Calculated properties

We ran PET-OMat-S (machine-learned potential) on bct indium (remark: doubtful: it relaxed to a cell whose proportions differ from the given one's by over 8%) and found that its volume is 27.7 Å³/atom. Experimentally, it has a volume of 25.49 Å³/atom (diffraction).
When L12 Ag3Au is calculated with DFT-PBE, the D_calc is 12.14 g/cc, the mean nearest-neighbour distance is 2.930 Å, the cell length a is 4.144 Å, the average bond length from Au to its 12 closest atoms is 2.930 Å and the average bond length from Ag to its 12 closest atoms is 2.930 Å.
When a (001)-oriented film of zirconium silicate (ZrSiO4) (roughly 8 Å in thickness, outermost O sites occupied by S) is calculated with DFT-PBEsol, the ionisation energy is 5.95 eV.
When a (11-20) slab of WAlN2 [P3m1] (thickness t = 7.4 Å) is calculated with DFT-PBEsol, the mean nearest-neighbour distance is 1.880 Å, the slab thickness between the outermost nuclei is 6.137 Å and the minimum atomic pair distance r_min is 1.815 Å.
When a (110) slab of InAlN2 [I-42d] (thickness t = 5.0 Å) is calculated with SevenNet-0+D3(BJ) (machine-learned potential), the E_surf is 2.00 J/m^2.
We ran PBE+D3(BJ) on Ti2S2Se [P-3m1] (remark: doubtful) and found that its density of states within about 0.2 eV of the Fermi energy is 0.674 states/eV per atom.
We ran HSE06@PBE on a 2D form of monoclinic indium monoselenide (3L) and found that its calculated energy band gap is 1.94 eV. Experiment gives InSe (layered, R3m) a band gap of 1.25 eV (few layers, 300 K, photocurrent spectroscopy).
When 211 MAX phase vanadium aluminum carbide is calculated with DFT-r2SCAN, the density of states within about 0.4 eV of the Fermi energy is 0.532 states/eV per atom.
We ran DFT (LDA) on the (100) surface of SiSn [Pmma] (12.4 Å film, hydrogen-capped) and found that its calculated smallest valence-to-conduction band gap at the same k-point is 0.848 eV.
We ran SevenNet-l3i5 (machine-learned potential) on a (110) slab of YScN2 [P4/mmm] (thickness t = 11.8 Å) and found that its E_surf is 0.85 J/m^2.
We ran DFT-PBE on a (110) slab of Mg2ZnPd [Fm-3m] (thickness t = 11.4 Å) and found that its mean nearest-neighbour distance is 2.743 Å, its slab thickness between the outermost nuclei is 9.370 Å and its minimum atomic pair distance r_min is 2.647 Å.
When scandium replacing zirconium (site 1 of 2) in HfZr3O8 [Amm2] (1-in-6 replacement) is calculated with DFT (LDA) (remark: doubtful: it includes the strain energy of another functional's geometry), the substitution energy E_sub is 2.64 eV.
When a (100) slab of monoclinic GaAlO3 (thickness t = 5.8 Å) is calculated with HSE06@PBE, the calculated energy band gap is 4.90 eV. Measurements on GaAlO3 (alloy, R-3c) find a band gap of 6.45 eV (film, XPS energy-loss onset).
We ran MACE-MPA-0 (machine-learned potential) on Mg3Pr [Fm-3m] (remark: not the ground state) and found that its formation enthalpy is -0.12 eV atom⁻¹. Experiment gives it a formation enthalpy of -46.7 kJ/mol.
We ran DFT-PBE on Zr3C [P6322] (remark: doubtful: it includes the strain energy of another functional's geometry) and found that its formation enthalpy is -0.42 eV atom⁻¹.
When the neutral selenium vacancy (site 2 of 4) in Hf3ZrSe8 [P-3m1] (36-atom supercell) is calculated with PBE+D3(BJ) (remark: doubtful), the net μ_spin per cell is 0.169 μB and the largest local spin magnetic moment μ_spin is 0.032 μB.
We ran DFT-PBEsol on a (010) slab of GeSi5 [Imm2] (hydrogen-terminated film, 5.8 Å thick) and found that its nucleus-to-nucleus film thickness excluding hydrogen atoms is 3.876 Å and its minimum interatomic distance excluding H atoms is 2.344 Å.
When a (110) slab of ScGaAlN3 [I4mm] (thickness t = 6.5 Å) is calculated with DFT (LDA) (remark: doubtful: it includes the strain energy of another functional's geometry), the E_surf is 1.25 J/m^2.
We ran PET-OMat-S (machine-learned potential) on Ti3NiSi4 [Pmc21] and found that its formation enthalpy is -0.57 eV atom⁻¹.
When a (010) slab of BaSrMg2 [Cm] (thickness t = 8.1 Å) is calculated with DFT-PBE, the calculated energy band gap is 0.00 eV.
We ran DFT-PBEsol on a (10-10) slab of AgCu2 [P-3m1] (thickness t = 4.7 Å) and found that its density of states within about 0.2 eV of the Fermi energy is 0.388 states/eV per atom.
When Fe2GeSi [P-6m2] is calculated with DFT-r2SCAN, the density of states within about 0.4 eV of the Fermi energy is 0.597 states/eV per atom, the spin polarisation near the Fermi level is -9.93 % and the largest local spin magnetic moment μ_spin is 1.924 μB.
We ran DFT (LDA) on a (110) slab of GeSiO4 [C2221] (thickness t = 10.2 Å) and found that its ionisation energy is 8.38 eV.
We ran DFT-PBEsol on gallium replacing silicon in 2H-silicon carbide [P63mc] (1-in-18 doping, with -0.75% equibiaxial strain parallel to (0001)) and found that its cell length a is 3.052 Å, its unit-cell parameter c is 5.091 Å, its average nearest-neighbor distance at the 4-coordinate dopant site is 1.986 Å and its change in average atomic volume is 0.702 %.